Calculated properties

Task: estimate the MS1 result for CaSc2HfO6 (R-3).
Answer: volume 14 Å³/atom

Task: estimate the HSE12 result for Y2SSe2 (Immm) (keeping the Sc2SSe2 lattice).
Answer: calculated smallest direct gap 1.966 eV

Q: What does HSE06 hybrid DFT give for LiCuS (Cmcm)?
A: The density is 3.823 g/cm³, the mean distance to the nearest neighbour is 2.435 Å and the mean distance from Li to its 12 nearest neighbours is 2.816 Å.

Q: What does r2SCAN meta-GGA give for dilanthanum trisulfide (La2S3) (Fddd)?
A: The static permittivity is 15.
As measured, La2S3 (γ, Th3P4-defect structure, I-43d) has a static permittivity of 17.2.

Task: estimate the HSE06 hybrid DFT result for NaLiSeO4 (I-4).
Answer: energy of formation -1.5 eV/atom

Task: estimate the r2SCAN meta-GGA result for VRuCoSi3 (R3m) (at 6 GPa).
Answer: lattice constant a 3.787 Å, lattice constant c 19.64 Å, density 6.027 g/cm³, mean distance to the nearest neighbour 2.301 Å, shortest distance from Si to its first shell of neighbours 2.226 Å and longest distance from Si to its first shell of neighbours 2.715 Å

Q: What does r2SCAN meta-GGA give for Pd3FeZn2 (P4/mmm)?
A: The density of states within about 0.2 eV of the Fermi level is 0.453 states/eV per atom, the spin polarisation near the Fermi level is -54.87 % and the largest spin moment on one atom is 3.387 μB.

Q: What does HISS+SOC give for BaCdSn2Te4 (P2/m)?
A: The calculated band gap is 0.0 eV.

Q: What does optPBE-vdW give for Hf3Zn (P4/mmm)?
A: The energy of formation is -0.1 eV/atom.

Q: What does HSE12 give for LaCoNiP2 (I-4m2) (+2% biaxial strain in the (001) plane, other dimensions held) (remark: doubtful: it relaxed to a cell whose proportions differ from the given one's by over 8%)?
A: The net moment is 0.4 μB/atom.

Q: What does MS2 give for Mo3Al (Cmcm) (on the lattice of Ta3Al) (remark: doubtful: a control may not isolate what it is meant to, or may not be quite as described)?
A: The density of states within about 0.2 eV of the Fermi level is 0.578 states/eV per atom.

Q: What does GGA-PBEsol give for Cu2HfSe3 (C2/m)?
A: The volume is 20 Å³/atom.

Task: estimate the r2SCAN meta-GGA result for AgCuIn2Bi2 (F222).
Answer: volume 24 Å³/atom

Q: What does SevenNet-l3i5 (machine-learned potential) give for HfZrInGa (P4mm) (remark: doubtful: it relaxed to a cell whose proportions differ from the given one's by over 8%; without LO-TO splitting)?
A: The top optical phonon is 175 cm-1.

Q: What does r2SCAN+SOC give for MgLaCu2 (Fm-3m) (+1.2% (111) biaxial strain)?
A: The density of states within about 0.2 eV of the Fermi level is 0.745 states/eV per atom, the mean Fermi velocity is 4.216 10⁵ m/s and the mean in-plane stress, positive in tension is 0.345 GPa.

Q: What does GGA-PBEsol give for Fe6GaGe (P4/mmm)?
A: The volume is 12 Å³/atom.

Task: estimate the HSE12s result for Mo6IrAl (Pm-3).
Answer: volume 15 Å³/atom

Task: estimate the HSE12 result for NbRu2 (Fd-3m).
Answer: volume 15 Å³/atom

Q: What does DFT-LDA give for MoRuGe (P-6m2)?
A: The density of states within about 0.2 eV of the Fermi level is 0.359 states/eV per atom and the mean Fermi velocity is 5.350 10⁵ m/s.

Task: estimate the r2SCAN meta-GGA result for RuCoGa2 (P4/mmm) (keeping the RuPtGa2 lattice).
Answer: mean distance to the nearest neighbour 2.633 Å and mean distance from the Co site to its 14 nearest neighbours 2.807 Å

Task: estimate the r2SCAN meta-GGA result for Ga2SeTe2 (Imm2) (at 8 GPa) (remark: without LO-TO splitting).
Answer: top optical phonon 291 cm-1

Task: estimate the PBEsol+D3(BJ) result for MgCdTe2 (Cm).
Answer: calculated band gap 1.6 eV

Q: What does PET-OMat-S (machine-learned potential) give for Ta2Pt (I4/mcm)?
A: The bulk modulus is 229 GPa.

Task: estimate the EAM (force field) result for TaPt (Pmma) (remark: doubtful: it relaxed to a cell whose proportions differ from the given one's by over 8%; without LO-TO splitting).
Answer: top optical phonon 160 cm-1

Task: estimate the GGA-PBEsol result for Cu2As (P4/nmm).
Answer: energy of formation 0.0 eV/atom

Task: estimate the DFT-LDA result for CaCu2P (I-4m2).
Answer: density of states within about 0.2 eV of the Fermi level 0.475 states/eV per atom, mean Fermi velocity 3.992 10⁵ m/s, Drude plasma energy (mean over directions) 3.752 eV and resistivity times mean free path, ρλ (mean over directions) 15.68 10⁻¹⁶ Ω m²

Q: What does MACE-MPA-0 (machine-learned potential) give for Mg2Zr2Ga (I4/mmm)?
A: The bulk modulus is 66 GPa.

Q: What does rMS-RPBEl give for Hf2ZrN (Cmmm)?
A: The density of states within about 0.2 eV of the Fermi level is 0.423 states/eV per atom and the mean Fermi velocity is 4.089 10⁵ m/s.

Task: estimate the HSE06 hybrid DFT result for V4WRu (Cmmm) (remark: without LO-TO splitting).
Answer: top optical phonon 356 cm-1

Q: What does HSE06 hybrid DFT give for ZrNiAs (P6_3/mmc)?
A: The elastic constant C33 is 216.7 GPa, the elastic constant C44 is 92.11 GPa, the Poisson's ratio (Hill average) is 0.284, the longitudinal speed of sound in a polycrystal is 5.947 km/s, the transverse speed of sound in a polycrystal is 3.263 km/s and the elastic Debye temperature is 431.8 K.

Q: What does GGA-PBEsol give for AuPt2 (P-3m1)?
A: The elastic constant C13 is 190.4 GPa, the elastic constant C33 is 336.7 GPa, the elastic constant C44 is 31.92 GPa, the Poisson's ratio (Hill average) is 0.400, the longitudinal speed of sound in a polycrystal is 3.908 km/s and the transverse speed of sound in a polycrystal is 1.595 km/s.

Q: What does PET-OMAD-S (machine-learned potential) give for magnesium aluminium oxide (MgAl2O4) (R3m)?
A: The volume is 9 Å³/atom.
Experimentally, MgAl2O4 (Fd-3m) has a volume of 9.87 Å³/atom (diffraction).